ZrSi3C4 [P-4m2] by DFT-r2SCAN (remark: without LO-TO splitting) -> highest Γ-point phonon frequency 851 cm⁻¹
MoPt [Pmma], +1.2% shear strain between [010] and [001] by MEAM (force field) (remark: without LO-TO splitting) -> highest Γ-point phonon frequency 338 cm⁻¹
LaInTe2 [R3m], +2% axial strain in the [11-20] direction by DFT-r2SCAN (remark: without LO-TO splitting) -> highest Γ-point phonon frequency 130 cm⁻¹
TaMoS3Te [P3m1] by HSE06+D3(BJ) (remark: without LO-TO splitting) -> highest Γ-point phonon frequency 476 cm⁻¹
B3N2P [I-4m2] by GFN1-xTB (tight binding) (remark: without LO-TO splitting) -> highest Γ-point phonon frequency 989 cm⁻¹
KRbCu2ZrTe4 [P2] by SevenNet-l3i5 (machine-learned potential) (remark: without LO-TO splitting) -> highest Γ-point phonon frequency 214 cm⁻¹
alpha′-Ag3In [Pm-3m], +0.5% axial strain in the [111] direction by DFT-r2SCAN (remark: doubtful: the k-mesh, or the interpolation on it, may be too coarse; without LO-TO splitting) -> highest Γ-point phonon frequency 147 cm⁻¹
Cs2Sr2PBi [P4mm], (100)-plane biaxial strain: +3% by DFT-PBEsol (remark: without LO-TO splitting) -> highest Γ-point phonon frequency 185 cm⁻¹
CdSn3Se4 [P4/mmm], under +4.5% shear between [100] and [001] by DFT-r2SCAN (remark: without LO-TO splitting) -> highest Γ-point phonon frequency 148 cm⁻¹
SrCa2AuN [P4/mmm] by PET-OMAD-S (machine-learned potential) (remark: without LO-TO splitting) -> highest Γ-point phonon frequency 313 cm⁻¹
γ-TiCu by DFT-PBEsol (remark: without LO-TO splitting) -> highest Γ-point phonon frequency 311 cm⁻¹
Mg4Cu3In [P4/mmm] by DFT-HSE06 (remark: without LO-TO splitting) -> highest Γ-point phonon frequency 282 cm⁻¹
BaZnGe [P63/mmc] by DFT-r2SCAN (remark: without LO-TO splitting) -> highest Γ-point phonon frequency 190 cm⁻¹
TlCdRhCl6 [P312] by optB88-vdW (remark: without LO-TO splitting) -> highest Γ-point phonon frequency 306 cm⁻¹
TaAs2 [P6422] by PET-MAD-S 1.6 (machine-learned potential) (remark: without LO-TO splitting) -> highest Γ-point phonon frequency 199 cm⁻¹; vs expt.: TaAs2 (C2/m): highest zone-centre phonon 286 cm⁻¹ (by Raman scattering, on a single crystal)
BaZnGa2Al [I-4m2] by DFT-PBEsol (remark: without LO-TO splitting) -> highest Γ-point phonon frequency 251 cm⁻¹